{"compound": "tetragonal BaAcO2Br", "space_group": "I4mm", "method": "DFT (r2SCAN)", "V/N [Å^3/atom]": 25.5}
{"compound": "orthorhombic Mg5SSe4", "space_group": "Immm", "system": "+2.4% uniaxial strain along [010]", "method": "DFT (r2SCAN)", "V/N [Å^3/atom]": 20.1}
{"compound": "monoclinic LaYTl2S4", "space_group": "P2/m", "system": "+2.4% biaxial strain in the (001) plane", "method": "DFT-LDA", "V/N [Å^3/atom]": 26.5}
{"compound": "delta′-NbN", "space_group": "P63/mmc", "system": "+1.6% uniaxial strain along [0001]", "method": "HSE12", "V/N [Å^3/atom]": 10.5, "measured": "unstrained NbN (P63/mmc): volume = 10.55 Å³/atom (diffraction)"}
{"compound": "tetragonal InGa4P5", "space_group": "I-4", "method": "DFT (r2SCAN)", "V/N [Å^3/atom]": 21.2}
{"compound": "TaNbV3", "space_group": "Cm", "system": "at 6 GPa", "method": "HSE12s", "V/N [Å^3/atom]": 14.7}
{"compound": "trigonal InGe2Te3", "space_group": "P-3m1", "method": "PET-MAD-S 1.6 (machine-learned potential)", "V/N [Å^3/atom]": 27.8}
{"compound": "rhombohedral LiYOSe", "space_group": "R3m", "method": "DFT (r2SCAN)", "V/N [Å^3/atom]": 17.5}
{"compound": "monoclinic Cu2HgSnS2TeSe", "space_group": "Cm", "method": "DFT (PBEsol)", "V/N [Å^3/atom]": 23.6}
{"compound": "hexagonal LuLiO2", "space_group": "P63/mmc", "method": "mBEEF", "V/N [Å^3/atom]": 14.2}
{"compound": "cubic SnAgGe", "space_group": "F-43m", "method": "DFT-LDA", "V/N [Å^3/atom]": 21.6}
{"compound": "trigonal TiMoS3Se", "space_group": "P3m1", "system": "+1.5% uniaxial strain along [11-20]", "method": "HSE06+D3(BJ)", "V/N [Å^3/atom]": 18.0}
{"compound": "KAlSeTe", "space_group": "I212121", "system": "+3.6% uniaxial strain along [010]", "method": "DFT (r2SCAN)", "V/N [Å^3/atom]": 32.9}
{"compound": "orthorhombic Ag2CdPbS2Se2", "space_group": "Fmm2", "method": "DFT (PBEsol)", "V/N [Å^3/atom]": 26.1}
{"compound": "rhombohedral YHf2", "space_group": "R-3m", "method": "DFT (PBEsol)", "V/N [Å^3/atom]": 24.2}
{"compound": "tetragonal MgSc2Zr", "space_group": "P4mm", "method": "DFT (PBEsol)", "V/N [Å^3/atom]": 22.8}